DFT results

compound & symmetry & case & theory & result & experiment \\
\hline
monoclinic Ti$_2$SiGe$_3$ & C2, no. 5 & uniaxial strain ε = +0.5% along [001] & PBE & density of states within about 0.2 eV of the Fermi level 0.373 states/eV per atom; energy relative to the unstrained cell 0.223 meV/atom; uniaxial stress, positive in tension 1.222 GPa & - \\
cubic CdAg$_6$Cl$_8$ & Fm$\bar{3}$m, no. 225 & - & GFN1-xTB (tight binding) & electron effective mass 0.76 electron masses & - \\
rutile NbO$_2$ & - & under an applied pressure of 6 GPa & SevenNet-0 (machine-learned potential) & volume 12 Å³ per atom & NbO2 (I41/a) at ambient pressure: volume 11.68 Å³/atom (diffraction) \\
Janus SnSSe & P3m1 & - & optB88-vdW & volume 25 Å³ per atom & - \\
L12 Pt$_3$Ni & Pm$\bar{3}$m, no. 221 & - & PBE & bulk modulus 251 GPa & - \\
orthorhombic Ag$_2$InCrF$_7$ & Imma, no. 74 & - & PBE+U & magnetic moment 0.4 μB per atom & - \\
tetragonal SrCaNb$_2$O$_6$ & P4/mmm, no. 123 & - & WC & density of states within about 0.2 eV of the Fermi level 0.234 states/eV per atom & - \\
cubic Ti & Fm$\bar{3}$m, no. 225 & +1.5% (110) biaxial strain & PET-OMat-S (machine-learned potential) & energy relative to the unstrained cell 2.952 meV/atom; mean in-plane stress, positive in tension 1.686 GPa & - \\